{"formula": "tetragonal AlPd3", "sg": "I4/mcm, #140", "xc": "WC", "DOS within ~0.4 eV of E_F [states/eV per atom]": 0.573}
{"formula": "trigonal AuMgBa2", "sg": "P3m1, #156", "xc": "LDA", "remark": "doubtful", "average Fermi velocity [10⁵ m/s]": 2.298}
{"formula": "triclinic AlPS2TeSe", "sg": "P1, #1", "case": "1/1 superlattice", "xc": "PBEsol", "⟨ε_∞⟩": 7.561, "static refractive index n(0) averaged over directions": 2.750}
{"formula": "monoclinic TiSrO3", "sg": "P2_1/m, #11", "case": "-3% uniaxial deformation along [001]", "xc": "PET-MAD-S 1.6+D3(BJ) (machine-learned potential)", "cell volume per atom [Å³ per atom]": 16.0, "measured": "unstrained TiSrO3 (Pm-3m): volume = 11.85 Å³/atom (diffraction)"}